DFT results

We ran WC on LaFeAl$_{2}$O$_{6}$ in Fm$\bar{3}$m, no. 225 (remark: not the ground state) and found that its magnetic moment is 0.50 μB per atom. We ran DFT-PBE on spinel CdCr2Se4 in Fd-3m (+2% uniaxial strain along [111], other dimensions held) and found that its magnetic moment is 0.86 μB per atom. In the lab, unstrained CdCr2Se4 (Fd-3m) shows a saturation moment per atom of 0.8543 μB (magnetometry). We ran PBE+U on Gd4CoGa12 in Im-3m and found that its magnetic moment is 0.00 μB per atom. When Mn$_{2}$SSe in C2/m, no. 12 is calculated with DFT (LDA), the magnetic moment is 0.00 μB per atom. We ran DFT (r2SCAN) on MnTe in Cmcm, no. 63 (+4.5% biaxial strain in the (001) plane) (remark: doubtful: it relaxed to a cell whose proportions differ from the given one's by over 8%) and found that its magnetic moment is 0.00 μB per atom. We ran PBE+rVV10L on hexagonal FeTe in P6$_{3}$/mmc, no. 194 (+1% uniaxial strain along [0001]) and found that its magnetic moment is 0.75 μB per atom. When Lu4Ni13C4 in Cmmm is calculated with DFT-PBE, the magnetic moment is 0.00 μB per atom. When ScVBr$_{6}$ in P$\bar{3}$1m, no. 162 is calculated with PBE+D3(BJ), the magnetic moment is 0.25 μB per atom. When Fe7Pt8Ni in Cmmm (-3% biaxial strain in the (001) plane) is calculated with DFT (LDA), the magnetic moment is 1.37 μB per atom. We ran DFT-PBE on FeNiB in Fmmm, no. 69 (-1.5% uniaxial strain along [001]) and found that its magnetic moment is 0.62 μB per atom. We ran AM05 on VHI in P63/mmc (at 4 GPa) and found that its magnetic moment is 1.00 μB per atom. When CoMgCr4O8 in F-43m is calculated with mBJ (remark: not the ground state), the magnetic moment is 1.07 μB per atom. We ran SCAN on beta-CrPO$_{4}$ (remark: not the ground state) and found that its magnetic moment is 0.50 μB per atom. We ran DFT-PBE on La2FeAlO6 in P4/mmm (at 6 GPa) (remark: doubtful) and found that its magnetic moment is 0.23 μB per atom. We ran DFT (LDA) on FeZnAsCl in Cm, no. 8 (+1.2% biaxial strain in the (001) plane) and found that its magnetic moment is 0.00 μB per atom. When GdO$_{2}$ in Fm$\bar{3}$m, no. 225 (at 4 GPa) is calculated with rSCAN, the magnetic moment is 2.00 μB per atom. When alpha-Fe is calculated with DFT-PBE, the magnetic moment is 2.18 μB per atom. In experiments on it, the saturation moment per atom is 2.22 μB (ground state). When SrRuO3 in I4/mcm (+3.6% uniaxial strain along [100], other dimensions held) is calculated with WC, the magnetic moment is 0.32 μB per atom. When unstrained SrRuO3 (orthorhombic distorted perovskite (GdFeO3 type), Pnma) is measured, the saturation moment per atom is 0.28 μB (high-field magnetization). When Ru$_{5}$Co$_{4}$Ni in P4/mmm, no. 123 is calculated with DFT-PBE, the magnetic moment is 0.66 μB per atom. We ran PBE+U on V$_{2}$ReOsO$_{8}$ in P2$_{1}$/m, no. 11 and found that its magnetic moment is 0.25 μB per atom. We ran DFT-PBE on Mg$_{2}$Mn$_{2}$N in P4/mmm, no. 123 (+1.5% uniaxial strain along [100], other dimensions held) (remark: not the ground state) and found that its magnetic moment is 0.90 μB per atom. When CoNiIn$_{2}$ in P4/mmm, no. 123 is calculated with WC, the magnetic moment is 0.14 μB per atom. When Nd$_{2}$NiO$_{4}$ in I4/mmm, no. 139 (+2% biaxial strain in the (110) plane) is calculated with DFT-PBEsol, the magnetic moment is 0.80 μB per atom. We ran DFT (r2SCAN) on MnCoNi6 in Pmm2 and found that its magnetic moment is 1.21 μB per atom. When cubic Co$_{3}$O$_{4}$ (+2.4% biaxial strain in the (111) plane, other dimensions held) is calculated with DFT-PBEsol, the magnetic moment is 0.00 μB per atom. When MnCoPt$_{3}$Ni$_{3}$ in P$\bar{4}$m2, no. 115 (-2.25% biaxial strain in the (001) plane) is calculated with DFT-PBEsol, the magnetic moment is 0.00 μB per atom. When FeCoPdNi in Pmmm, no. 47 (+1.5% biaxial strain in the (100) plane) is calculated with DFT-PBEsol, the magnetic moment is 1.38 μB per atom. As measured, unstrained Fe0.25Co0.25Ni0.25Pd0.25 (alloy, Fm-3m) has a saturation moment per atom of 1.458 μB (50 K, isothermal magnetization curve). When PbFe$_{2}$TiO$_{6}$ in R3, no. 146 (+1% biaxial strain in the (0001) plane) is calculated with DFT-PBEsol, the magnetic moment is 0.00 μB per atom. When cubic K2ReBr6 in Fm-3m (+2% biaxial strain in the (111) plane) is calculated with optB86b-vdW (remark: not the ground state), the magnetic moment is 0.33 μB per atom. When rock-salt VN in Fm-3m (on the lattice of TiN) is calculated with DFT (LDA), the magnetic moment is 0.00 μB per atom. We ran DFT (r2SCAN) on RbCoZn$_{3}$F$_{9}$ in P1, no. 1 and found that its magnetic moment is 0.21 μB per atom. We ran DFT-PBEsol on Mn2SeSO8 in Amm2 (FM ordering) and found that its magnetic moment is 0.83 μB per atom.